With HSE06, we obtain for Nb3TiCN2 (space group Immm) a computed E$_{g}$ of 0.00 eV.
With mBJ, we obtain for ordered Sn$_{0.5}$Ge$_{2}$Si$_{0.5}$N$_{4}$ (space group R3m) a computed E$_{g}$ of 2.91 eV.
With HSEsol, we obtain for intermetallic TiFeCoGa (space group F$\bar{4}$3m) a computed E$_{g}$ of 0.96 eV.
Calculations on Hg$_{2}$Mg$_{4}$SeTe$_{5}$ (space group P3m1) (under uniaxial strain of -1.6% in the [11$\bar{2}$0] direction) with PBEsol yield a computed E$_{g}$ of 0.00 eV.
Calculations on alpha-titanium (-2.4% (10$\bar{1}$0) biaxial strain) with HISS yield a computed E$_{g}$ of 0.00 eV. In the lab, unstrained Ti (P63/mmc) shows a band gap of 0 eV (a metal, no gap).
Calculations on intermetallic W$_{2}$Ru$_{5}$Al (space group Amm2) with HSE06 yield a computed E$_{g}$ of 0.00 eV.
Calculations on ordered Sn$_{0.6}$Si$_{0.3}$Ge$_{0.1}$ (space group R3m) with PBE0 yield a computed E$_{g}$ of 0.77 eV.
With GFN1-xTB (tight binding), we obtain for B4P3N (space group Imm2) (+3% biaxial strain in the (010) plane, other dimensions held) a computed E$_{g}$ of 0.69 eV.
With HISS, we obtain for hafnium niobium germanide (Hf$_{2}$NbGe) (space group P4/mmm) a computed E$_{g}$ of 0.00 eV.
With HSE12, we obtain for intermetallic Ta$_{5}$Rh (space group P4/mmm) a computed E$_{g}$ of 0.00 eV.
With GW (G₀W₀@HSE06), we obtain for sodium tantalum selenide (NaTaSe$_{2}$) (space group P$\bar{6}$m2) a computed E$_{g}$ of 0.94 eV.
With HSE06, we obtain for TaNbCN (space group P$\bar{3}$m1) (at the lattice parameters of TaMoCN) a computed E$_{g}$ of 0.00 eV.
With HSE06, we obtain for LiAgS (space group Cmme) a computed E$_{g}$ of 2.72 eV.
Calculations on Sn$_{3}$TeSe$_{8}$ (space group R$\bar{3}$m) with BEEF-vdW yield a computed E$_{g}$ of 0.18 eV.
Calculations on calcium tin fluoride (CaSnF$_{6}$) (space group P312) with v2-sregTM yield a computed E$_{g}$ of 5.95 eV.
Calculations on rubidium potassium sodium arsenide (RbKNaAs) (space group P6$_{3}$mc) with r2SCAN0 yield a computed E$_{g}$ of 1.51 eV.
Calculations on ordered Sn$_{0.5}$Ge$_{0.5}$ (space group I2$_{1}$2$_{1}$2$_{1}$) with optB88-vdW yield a computed E$_{g}$ of 0.00 eV.
With DD-RSH-CAM, we obtain for indium tin fluoride (InSnF$_{5}$) (space group Immm) (+1.5% (001) biaxial strain) a computed E$_{g}$ of 5.03 eV.
With PBEsol, we obtain for ordered TlCd$_{0.5}$Zn$_{0.5}$F$_{3}$ (space group P4/mmm) (+2.4% (001) biaxial strain) a computed E$_{g}$ of 3.65 eV.
With r2SCAN+D4, we obtain for AgIn$_{2}$AsS$_{2}$ (space group I$\bar{4}$m2) (pressurized to 1 GPa) a computed E$_{g}$ of 0.28 eV.
With r2SCAN+D3(BJ), we obtain for LaSbO$_{4}$ (lanthanum orthoantimonate) (space group I4$_{1}$/a) a computed E$_{g}$ of 3.51 eV.
Calculations on In2Te5 (space group I4/m) with vdW-DF3-opt1 yield a computed E$_{g}$ of 1.04 eV.
Calculations on ordered Mg$_{0.5}$Zn$_{0.5}$O (space group P$\bar{3}$m1) (under uniaxial strain of +0.5% in the [0001] direction) with DD-r2SCANH yield a computed E$_{g}$ of 4.80 eV. When Mg0.5Zn0.5O (alloy) is measured, the band gap is 4.5 eV (film).
Calculations on calcium magnesium bismuth bromide (CaMgBiBr) (space group R$\bar{3}$m) with HISS+SOC yield a computed E$_{g}$ of 1.53 eV.